We ran r2SCAN on Fe₂Ru₉Cu (P4/mmm, No. 123) (+0.75% biaxial strain parallel to (001)) (remark: doubtful) and found that its density of electronic states g(E) within roughly 0.4 eV on either side of the Fermi level is 1.006 states/eV per atom, its spin polarization near EF is -5.74 %, its highest spin moment of any atom is 2.712 Bohr magnetons, its strain energy is 1.541 meV/atom and its mean in-plane normal stress in the tension-positive convention is 2.654 GPa. We ran r2SCAN on monoclinic AgSbS₂ (C2/c, No. 15) (+1.2% biaxial strain parallel to (100)) and found that its longest S bond length in the first coordination shell is 2.636 Å and its strain perpendicular to the (100) plane is -1.052 %. When CuNbO3 (R-3) is calculated with HSE06 (remark: doubtful: it includes the strain energy of another functional's geometry), the ΔHf is -2.00 eV/atom. When Y₂CoWO₆ (R-3, No. 148) is calculated with r2SCAN-L, the calculated band gap Eg is 0.48 eV. When ordered ZnSn₀.₅Si₀.₅O₃ (R3, No. 146) (cell parameters taken from Zn₂SnGeO₆) is calculated with GW (G₀W₀@PBE), the calculated band gap Eg is 3.23 eV. When TiWAl₁₀ (P312, No. 149) is calculated with r2SCAN, the net magnetic moment μ is 0.10 μB per atom. When Co₃Ni₅ (I-4m2, No. 119) is calculated with LDA, the density of electronic states g(E) within roughly 0.2 eV on either side of the Fermi level is 1.255 states/eV per atom, the spin polarization near EF is -75.06 % and the highest spin moment of any atom is 1.619 Bohr magnetons. When Pb₃ZrTi₂O₉ (P4/mmm, No. 123) (under 6 GPa pressure) is calculated with rSCAN, the hole eff. mass (directional harmonic avg.) is 0.447 m_e. We ran PBEsol on NaAgTa2N4 (P1) (remark: doubtful: it relaxed to a cell whose proportions differ from the given one's by over 8%) and found that its V/N is 14.9 Å3/atom. When Y2Ni2Sn (Immm) is calculated with MACE-MPA-0 (machine-learned potential), the ΔHf is -0.60 eV/atom. When Sn₃Br₄I₂ (P-3m1, No. 164) (-1% biaxial strain parallel to (0001)) is calculated with rev-vdW-DF2, the hole eff. mass (directional harmonic avg.) is 1.163 m_e, the strain energy is 0.694 meV/atom and the mean in-plane normal stress in the tension-positive convention is -0.288 GPa. We ran mTASK on ordered In₀.₆Al₀.₄As₀.₂Sb₀.₈ (Imm2, No. 44) and found that its absorption edge at α = 10 μm⁻¹ is 2.108 eV, its reflectance at 589 nm is 32.02 %, its refractive index at 589 nm is 3.541, its imaginary refractive index (589 nm) is 0.465, its refractive index at 193 nm is 1.397 and its imaginary refractive index (193 nm) is 2.518. When MoMn₂Al₅ (I4/mmm, No. 139) is calculated with HSEsol, the density of electronic states g(E) within roughly 0.2 eV on either side of the Fermi level is 0.311 states/eV per atom, the spin polarization near EF is -4.26 % and the highest spin moment of any atom is 3.543 Bohr magnetons. We ran SevenNet-l3i5 (machine-learned potential) on Pb₂Ga₂O₅ (Immm, No. 71) (remark: without LO-TO splitting) and found that its highest phonon wavenumber at q = 0 (without LO–TO splitting) is 894 cm^-1. When TaNb₂Cr₂N₅ (Imm2, No. 44) (under 10 GPa pressure) is calculated with HSE06, the V/N is 9.6 Å3/atom. We ran PBEsol+D3(BJ) on Kr (Fm-3m, No. 225) and found that its V/N is 45.7 Å3/atom. When CdZn₂BiSb (P-3m1, No. 164) (-1% biaxial strain parallel to (0001)) is calculated with r2SCAN, the V/N is 24.8 Å3/atom. We ran optB86b-vdW on C₁₈H₁₀F₂N₂Te₄ (P-1, No. 2) (remark: doubtful: it includes the strain energy of another functional's geometry) and found that its ΔHf is 0.00 eV/atom. When Sb₂Si₃S₉ (P6₃/m, No. 176) (biaxially strained by +2% in the (0001) plane, cell otherwise fixed) is calculated with DD-PBE0, the calculated direct band gap is 2.938 eV. We ran BLYP on K2NiF4-type Sr₂CrO₄ (magnetic ordering: 120° spiral) and found that its net magnetic moment μ is 0.00 μB per atom. We ran SevenNet-0 (machine-learned potential) on Li₂ThBi₂ (P-3m1, No. 164) (under 1 GPa pressure) and found that its V/N is 28.3 Å3/atom. When CdSr₂MnO₅ (Immm, No. 71) is calculated with PBEsol (remark: not the ground state; doubtful: the gap is so narrow that the bands may be inverted), the conduction-band effective mass is 0.34 m_e. When ordered Y₂Se₀.₅Te₂.₅ (C2/m, No. 12) (cell parameters taken from Y₄STe₅) is calculated with MACE-MPA-0 (machine-learned potential), the shear modulus (VRH average) is 19.96 GPa, the VRH Young's modulus is 49.74 GPa, the νH is 0.246, the longitudinal wave speed cL in a polycrystal is 3.339 km/s, the S-wave velocity of the polycrystalline material is 1.939 km/s and the θD from elastic constants is 198.6 K. We ran r2SCAN on Ta₁₅Ru (Pm-3m, No. 221) and found that its V/N is 17.8 Å3/atom. We ran PBEsol on Fe₂ZnSi (P4/mmm, No. 123) (uniaxial strain ∥ [001]: +1.5%) and found that its density of electronic states g(E) within roughly 0.2 eV on either side of the Fermi level is 0.921 states/eV per atom, its average electron speed at the Fermi level is 2.780 10⁵ m/s, its spin polarization near EF is -66.13 %, its highest spin moment of any atom is 0.718 Bohr magnetons, its spin-orbit-induced magnetic anisotropy energy (positive for an easy axis) is 0.031 meV/atom and its magnetocrystalline anisotropy constant K (K > 0 for an easy axis) is 0.446 MJ/m³. We ran LDA on cubic perovskite BaTiO₃ (-1.6% biaxial strain parallel to (001)) (remark: doubtful) and found that its hole eff. mass (directional harmonic avg.) is 1.124 m_e. When Fe₆IrAl (R-3m, No. 166) is calculated with r2SCAN (remark: doubtful: two programs disagree under PBEsol), the density of electronic states g(E) within roughly 0.2 eV on either side of the Fermi level is 0.529 states/eV per atom. We ran PBEsol on SmAgPb (P63mc) (+1.5% shear strain between [1-100] and [0001]) and found that its calculated band gap Eg is 0.00 eV. We ran HSEsol on PbCd₄S₃Se₂ (I4mm, No. 107) and found that its calculated band gap Eg is 0.00 eV. We ran r2SCAN on La₂Zr₂O₇ pyrochlore (+1% biaxial strain parallel to (001)) and found that its V/N is 14.5 Å3/atom. Experiment gives unstrained La2Zr2O7 (Fd-3m) a volume of 14.35 Å³/atom (diffraction). When KNaMnH₆ (P4/nmm, No. 129) is calculated with LDA, the V/N is 11.8 Å3/atom. When Ta₃W₂CN₄ (P3m1, No. 156) is calculated with r2SCAN, the density of electronic states g(E) within roughly 0.2 eV on either side of the Fermi level is 0.219 states/eV per atom.